Simulation summary

Calculations on intermetallic OsGa (Pm-3m, No. 221) with WC yield a DOS within ~0.2 eV of EF of 0.722 states/eV per atom and an average Fermi velocity of 6.362 10⁵ m/s.

With SOGGA, we obtain for Hf2SnC MAX phase a DOS within ~0.2 eV of EF of 0.359 states/eV per atom.

With OFR2, we obtain for calcium gold germanide (CaAu2Ge2) (I4/mmm, No. 139) a DOS within ~0.2 eV of EF of 0.296 states/eV per atom.

Calculations on intermetallic ZrTa2Al4 (I4/mmm, No. 139) with DFT (PBEsol) (remark: doubtful: the average over energy may be far from the value at the Fermi level itself, and can even change the other way) yield a DOS within ~0.2 eV of EF of 0.321 states/eV per atom.

Calculations on zirconium niobium carbide (ZrNb3C3) (R3m, No. 160) (at a pressure of 4.5 GPa) with DFT (PBEsol) (remark: doubtful: the average over energy may be far from the value at the Fermi level itself, and can even change the other way) yield a DOS within ~0.2 eV of EF of 0.587 states/eV per atom.

With WC, we obtain for intermetallic Sc3Ru2Ni (Cmmm, No. 65) a DOS within ~0.2 eV of EF of 0.473 states/eV per atom.

Calculations on GeNb3C3Sn (Pmm2, No. 25) (+1.5% biaxial (001) strain at constant perpendicular cell length) with r2SCAN-L yield a DOS within ~0.2 eV of EF of 0.498 states/eV per atom.

With SG4, we obtain for cobalt silicide (CoSi) (Pnma, No. 62) (-1.2% biaxial strain parallel to (001)) a DOS within ~0.2 eV of EF of 0.550 states/eV per atom, a strain-induced change in total energy of 3.660 meV atom⁻¹ and a mean in-plane stress σ∥ (positive = tensile) of -4.486 GPa.

With r2SCAN meta-GGA, we obtain for AlB4Sb5 (R3m, No. 160) a DOS within ~0.2 eV of EF of 0.093 states/eV per atom.

With DFT-LDA, we obtain for IrPt2Al2 (P-3m1) (at 20 GPa) a DOS within ~0.2 eV of EF of 0.216 states/eV per atom.

Calculations on yttrium copper phosphide (YCuP2) (I-4m2, No. 119) with DFT (PBEsol) yield a DOS within ~0.2 eV of EF of 0.276 states/eV per atom and an average Fermi velocity of 4.559 10⁵ m/s.

With DFT (PBEsol), we obtain for B2 PdCu a DOS within ~0.2 eV of EF of 0.994 states/eV per atom and an average Fermi velocity of 3.098 10⁵ m/s.

With r2SCAN meta-GGA, we obtain for nickel germanide (Ni3Ge) (P63/mmc, No. 194) a DOS within ~0.2 eV of EF of 0.648 states/eV per atom.

Calculations on Cd4SSeTe2 (Pmm2, No. 25) with r2SCAN meta-GGA yield a DOS within ~0.2 eV of EF of 0.165 states/eV per atom.

Calculations on intermetallic BaMn2Sn2 (I4/mmm, No. 139) with HSE06 hybrid DFT yield a DOS within ~0.2 eV of EF of 0.123 states/eV per atom and a highest spin moment of any atom of 4.541 Bohr magnetons.

Calculations on SrRh2SiAs (I4mm) with SG4 yield a DOS within ~0.2 eV of EF of 0.532 states/eV per atom.

Calculations on zirconium silver germanide (ZrAgGe2) (P4/nmm, No. 129) with LDA (VWN) (remark: doubtful) yield a DOS within ~0.2 eV of EF of 0.445 states/eV per atom.

Calculations on calcium silver germanide (CaAg2Ge2) (I4/mmm, No. 139) (+2% strain along [110], no Poisson relaxation) with OFR2 yield a DOS within ~0.2 eV of EF of 0.295 states/eV per atom, a strain-induced change in total energy of 1.662 meV atom⁻¹ and a longitudinal stress in uniaxial tension (+) or compression (−) of 1.742 GPa.

Calculations on scandium iron oxide (Sc3FeO) (Pm-3m, No. 221) (-1.5% biaxial (111) strain at constant perpendicular cell length) with AM05 yield a DOS within ~0.2 eV of EF of 1.175 states/eV per atom, a spin polarisation in the vicinity of the Fermi level of 17.05 % and a highest spin moment of any atom of 2.219 Bohr magnetons.

With PBEsol+SOC, we obtain for chromium copper telluride (CrCuTe4) (P2/m, No. 10) a DOS within ~0.2 eV of EF of 0.408 states/eV per atom, a highest spin moment of any atom of 2.840 Bohr magnetons and a maximum magnitude of the site-projected orbital moment of 0.003 Bohr magnetons.

As measured, CoPt (P4/mmm) has an ordered moment of 1.7 μB (for Co, on a powder). Calculations on L10 CoPt (P4/mmm) (+2% uniaxial strain along [001]) with TM yield a DOS within ~0.2 eV of EF of 0.831 states/eV per atom, an average Fermi velocity of 4.471 10⁵ m/s, a spin polarisation in the vicinity of the Fermi level of -55.05 %, a highest spin moment of any atom of 1.962 Bohr magnetons, a strain-induced change in total energy of 3.508 meV atom⁻¹ and a longitudinal stress in uniaxial tension (+) or compression (−) of 4.498 GPa.

Calculations on intermetallic La2PtZn (Amm2, No. 38) with r2SCAN meta-GGA yield a DOS within ~0.2 eV of EF of 0.860 states/eV per atom, an average Fermi velocity of 2.987 10⁵ m/s, a Drude plasma energy ħω_p averaged over directions of 3.183 eV and a ⟨ρλ⟩ (orientational average) of 19.68 10⁻¹⁶ Ω m².

With HSE06 hybrid DFT, we obtain for Ti2Pd2NiCuZn2 (P-4m2, No. 115) a DOS within ~0.2 eV of EF of 0.582 states/eV per atom.

With v2-sregTM, we obtain for kotulskite (PdTe) (P63/mmc) (-2.25% uniaxial strain along [0001], other dimensions held) a DOS within ~0.2 eV of EF of 0.516 states/eV per atom and an average Fermi velocity of 5.742 10⁵ m/s.

With HSE06 hybrid DFT, we obtain for Nb2MoRu (Fm-3m) a DOS within ~0.2 eV of EF of 0.284 states/eV per atom and an average Fermi velocity of 5.158 10⁵ m/s.

Calculations on MoCuAl2 (P4/mmm) with WC yield a DOS within ~0.2 eV of EF of 0.590 states/eV per atom, an average Fermi velocity of 3.451 10⁵ m/s, a spin polarisation in the vicinity of the Fermi level of 8.10 % and a highest spin moment of any atom of 0.288 Bohr magnetons.

With r2SCAN meta-GGA, we obtain for α-Ta2C (P-3m1) (-0.8% biaxial strain in the (11-20) plane) a DOS within ~0.2 eV of EF of 0.231 states/eV per atom, a strain-induced change in total energy of 3.153 meV atom⁻¹ and a mean in-plane stress σ∥ (positive = tensile) of -4.659 GPa.

With r2SCAN meta-GGA, we obtain for intermetallic Pt2Ni2CuRu3 (Fmmm, No. 69) (+2% biaxial strain parallel to (001)) a DOS within ~0.2 eV of EF of 1.543 states/eV per atom, a strain-induced change in total energy of 9.623 meV atom⁻¹ and a mean in-plane stress σ∥ (positive = tensile) of 5.619 GPa.

With SG4, we obtain for intermetallic MgPt6Ag (Fm-3m, No. 225) (remark: doubtful) a DOS within ~0.2 eV of EF of 0.840 states/eV per atom.

When MnPt3 (Pm-3m) is measured, the ordered moment is 3.6 μB (Cu3Au type, for Mn, 77 K, atomically ordered). With SCAN, we obtain for Cu3Au-type MnPt3 a DOS within ~0.2 eV of EF of 0.634 states/eV per atom, an average Fermi velocity of 5.124 10⁵ m/s, a spin polarisation in the vicinity of the Fermi level of 30.89 % and a highest spin moment of any atom of 4.008 Bohr magnetons.

With r2SCAN-L, we obtain for Sr2Ni2Ru2Si3Ge (C2, No. 5) a DOS within ~0.2 eV of EF of 0.379 states/eV per atom.

Calculations on Na2Ga2S3Se (P3m1, No. 156) (at a pressure of 3 GPa) with DFT-LDA yield a DOS within ~0.2 eV of EF of 0.451 states/eV per atom.